Computed values

Calculations on ZnLa2 [I4/mmm, No. 139] with DFT (PBEsol) yield a V/N of 27.8 Å³/atom.
Calculations on AlTi4PN2 [P-6m2, No. 187] with DFT (PBEsol) yield a V/N of 12.4 Å³/atom.
Experiment gives BaZn2P2O8 (P21/c) a volume of 14.78 Å³/atom (diffraction). Calculations on BaZn2P2O8 [P21/c, No. 14] with r2SCAN meta-GGA yield a V/N of 14.8 Å³/atom.
Calculations on Be3Rh6LiSi [P-6m2, No. 187] with r2SCAN meta-GGA yield a V/N of 12.8 Å³/atom.
Calculations on AcPrO2Te [Pmmn, No. 59] with r2SCAN meta-GGA yield a V/N of 23.3 Å³/atom.
Calculations on ordered Cs0.5Rb0.5CuSe [P21/m, No. 11] with r2SCAN+rVV10 yield a V/N of 33.5 Å³/atom.
Calculations on MgAlCH [P63mc] with r2SCAN meta-GGA yield a V/N of 11.1 Å³/atom.
Calculations on Zr2N2Se [P63/mmc, No. 194] with r2SCAN+rVV10 yield a V/N of 15.2 Å³/atom.
Calculations on SnGa2Br4 [C2/m, No. 12] with r2SCAN+rVV10 yield a V/N of 29.4 Å³/atom.
Experiment gives K2NaScF6 (Fm-3m) a volume of 15.20 Å³/atom (diffraction). With r2SCAN meta-GGA, we obtain for K2NaScF6 [I4/m] a V/N of 14.9 Å³/atom.
With r2SCAN meta-GGA, we obtain for AlCoTh [P-62m, No. 189] a V/N of 18.8 Å³/atom.
Calculations on USc2O5F2 [Cmmm, No. 65] with r2SCAN meta-GGA yield a V/N of 15.2 Å³/atom.
With r2SCAN meta-GGA, we obtain for Rb2UTiO6 [Amm2] a V/N of 14.9 Å³/atom.
Calculations on ZrSeS [F-43m, No. 216] with r2SCAN meta-GGA yield a V/N of 25.3 Å³/atom.
Calculations on sodium orthogermanate (Na4GeO4) [I-4, No. 82] with r2SCAN meta-GGA yield a V/N of 17.5 Å³/atom.
With r2SCAN meta-GGA, we obtain for Au3CsTe2 [P-3m1, No. 164] a V/N of 35.8 Å³/atom.
With r2SCAN meta-GGA, we obtain for SnBrF [Aem2, No. 39] a V/N of 24.6 Å³/atom.
With r2SCAN meta-GGA, we obtain for CsPt4Si4 [I422] a V/N of 18.9 Å³/atom.
Calculations on LiNbO3-type zinc metastannate with r2SCAN+rVV10 yield a V/N of 11.2 Å³/atom.
With HSE06 hybrid DFT, we obtain for ZnSbAs [I212121, No. 24] a V/N of 24.4 Å³/atom.
With HSE06 hybrid DFT, we obtain for potassium metatitanate (K2TiO3) [Cmcm, No. 63] a V/N of 16.0 Å³/atom.
Calculations on Al2CuSe3Br2 [P-3m1, No. 164] with r2SCAN+rVV10 yield a V/N of 25.5 Å³/atom.
With r2SCAN+rVV10, we obtain for ordered TaO2I0.5Br0.5 [Amm2, No. 38] a V/N of 18.1 Å³/atom.
With r2SCAN+rVV10, we obtain for CuIn2Se3Br [P1] a V/N of 27.2 Å³/atom.
Calculations on Zn3Te [Pm-3m, No. 221] with r2SCAN+rVV10 yield a V/N of 19.0 Å³/atom.
With r2SCAN+rVV10, we obtain for V-phase AlSc2Si2 a V/N of 17.2 Å³/atom.
When FeTlS2 (C2/m) is measured, the volume is 23.69 Å³/atom (diffraction). With r2SCAN meta-GGA, we obtain for FeTlS2 [C2/m, No. 12] a V/N of 24.5 Å³/atom.
With rev-vdW-DF2, we obtain for HfTe3 [C2/m] a V/N of 30.2 Å³/atom.
Calculations on GaCuSr [P-6m2, No. 187] with r2SCAN meta-GGA yield a V/N of 23.7 Å³/atom.
Calculations on ordered Cs0.5K0.5Au [P-6m2, No. 187] with r2SCAN+rVV10 yield a V/N of 36.3 Å³/atom.
Experiment gives RbAu (Pm-3m) a volume of 34.41 Å³/atom (293 K, diffraction). With r2SCAN meta-GGA, we obtain for rubidium auride (RbAu) [P63/mmc, No. 194] a V/N of 37.0 Å³/atom.
Calculations on Be4ZnSeS4 [Imm2, No. 44] with HSE06 hybrid DFT yield a V/N of 15.8 Å³/atom.